First-principles data

HgZn₃SeSTe₂ in No. 156 was studied in MACE-MPA-0 (machine-learned potential), where its lowest zone-center optical phonon frequency (negative if imaginary) equals 23.20 cm⁻¹.

Within DFT (PBEsol), Al₂GaYO₆ in No. 155 (R3 site ordering, fraction of unlike pairs = 25%) (remark: doubtful: it includes the strain energy of another functional's geometry) is found to have an E_form of -2.8 eV atom⁻¹.

Within GW (G0W0 from PBE), GeSi₅ in No. 119 (at 2 GPa) is found to have a calculated bandgap energy of 1.0 eV.

Within GW (G0W0 from PBE), zinc-blende ZnS is found to have a calculated direct band gap of 3.110 eV. Experimentally, ZnS (F-43m) has a band gap of 3.8 eV (sphalerite, p-type).

14H-silicon carbide in No. 156 (under biaxial strain of +1.6% in the (0001) plane, other dimensions fixed) was studied in PBE+D3(BJ), where its hole effective mass (harmonic mean over directions) equals 0.504 m₀. As measured, unstrained SiC (phase not stated) has a hole mass of 1 m_e.

An isolated sheet of Sn₂PNCl₂ was studied in PBEsol+D3(BJ) (remark: doubtful), where its ionization energy equals 5.7 eV.

Within DFT-LDA, AgNi in No. 123 is found to have a density of electronic states g(E) within roughly 0.2 eV on either side of the Fermi level of 1.267 states/eV per atom, an avg. Fermi velocity vF of 2.783 10⁵ m/s, a spin polarisation of the electronic states near the Fermi level of -36.59 % and a largest local spin magnetic moment μ_spin of 0.187 μ_B.

HfSi₅C₄Ge₂ in No. 25 was studied in DFT (PBE), where its E_form equals 0.2 eV atom⁻¹.

Na₂Ag₂Cl₃Br in No. 25 (+0.8% (001) biaxial strain) was studied in PET-OMAD-S (machine-learned potential), where its energy relative to the unstrained structure equals 0.464 meV per atom and its average in-plane normal stress (+ tensile, − compressive) equals 0.423 GPa.

Within SevenNet-l3i5 (machine-learned potential), barium magnesium niobate in No. 164 is found to have a volume per atom of 14 Å³/atom. Measurements on Ba3MgNb2O9 (P-3m1) find a volume of 13.64 Å³/atom (diffraction).

Within PBE+D3(BJ), Mg₆S₅Se in No. 156 (remark: doubtful: it includes the strain energy of another functional's geometry) is found to have an E_form of -1.4 eV atom⁻¹.

Co₂Ba₃O₅ in No. 71 was studied in PBE+U, where its magnetization M equals 0.0 μ_B/atom.